crystal	symmetry	case	theory	remark	calculated band gap E_g [eV]	observed
rhombohedral Ca4Pt3Ag(10-10) surface	R-3m	t_film = 7.1 Å	vdW-DF2	-	0.00	-
Zr6FeCo5	Cmmm	(010) surface, 6.7 Å film	PBEsol+DMFT	-	0.00	-
tetragonal TaNi2Al3(110) surface	P4/mmm	t_film = 8.1 Å	HISS+SOC	-	0.00	-
orthorhombic In2Ga3P4As	Imm2	-	DFT (r2SCAN)	-	1.31	-
TaVO5	P4/n	-	RS-DDH	-	3.40	-
tetragonal Hf2WSi2	P4/mbm	-	OFR2	-	0.00	-
hexagonal LiSrP(11-20) surface	P63/mmc	t_film = 8.7 Å	hybrid DFT (HSE06)	-	1.54	-
Sr4IrAu	P4/mmm	(101) surface, 8.5 Å film	DFT (r2SCAN)	-	0.00	-
tetragonal Cs2NiCl5	I4mm	-	hybrid DFT (HSE06)	-	1.83	-
hexagonal La3Rh2NiSn3(10-10) surface	P-62m	t_film = 6.5 Å	hybrid DFT (HSE06)	-	0.00	-
AgZnVO4	-	thin (100)-oriented layer, t ≈ 8 Å, outermost O atoms replaced with Se	hybrid DFT (HSE06)	-	2.44	-
tetragonal Nb4N5	I4/m	-	AM05	-	0.00	-
tetragonal TaAu4	I4/mmm	-	rev-vdW-DF2	-	0.00	-
orthorhombic RuSb	Pnma	-	OFR2	-	0.00	band gap 0 eV (a metal, no gap)
hexagonal LaPtBi(11-20) surface	P63mc	t_film = 4.7 Å	hybrid DFT (HSE06)	-	0.66	-
orthorhombic MgHfPd2	Cmmm	-	DFT (r2SCAN)	-	0.00	-
hexagonal SrPdSb(11-20) surface	P63/mmc	t_film = 4.5 Å	hybrid DFT (HSE06)	-	0.00	-
orthorhombic Sn5Ge3O8	Pmm2	-	DFT (r2SCAN)	-	0.38	-
monoclinic Cd6Zn4Se2Te5S3	Pm	-	DFT (r2SCAN)	-	0.60	-
TaNb2	I4/mmm	(001) surface, 4.9 Å film	HISS+SOC	-	0.00	-
hexagonal MgCdZnSe3(10-10) surface	P63mc	t_film = 10.8 Å	GAM	-	1.66	-
hexagonal Mg3Y3Au2Ag	P-62m	-	SCAN	-	0.00	-
triclinic TeSeF	P-1	2D slab, thickness of 3 layers	rVV10	-	0.00	-
Ta2NbWC4	R3m	(11-20) surface, 7.8 Å film	hybrid DFT (HSE06)	-	0.00	-
WSnS4	Pmmn	-	HISS	-	0.00	-
rhombohedral Ag4In(10-11) surface	R-3m	t_film = 7.7 Å	HSEsol	-	0.00	-
MgY2Se3	I4/mmm	-	HSE12s	-	0.00	-
monoclinic La2NiAu2(001) surface	C2/m	t_film = 10.5 Å	DFT (r2SCAN)	-	0.00	-
orthorhombic EuNiSi2	Cmcm	-	DFT (r2SCAN)	not the ground state	0.00	-
tetragonal CuAlSe2(101) surface	P42/m	t_film = 16.7 Å	HSE12	-	3.58	bulk CuAlSe2 (chalcopyrite, I-42d): band gap 2.71 eV
hexagonal Y6Ga2Al(10-10) surface	P-62m	t_film = 20.2 Å	DFT (r2SCAN)	-	0.00	-
orthorhombic Cd2HgTe3(100) surface	Pmn21	t_film = 9.2 Å	r2SCAN+rVV10	-	1.47	-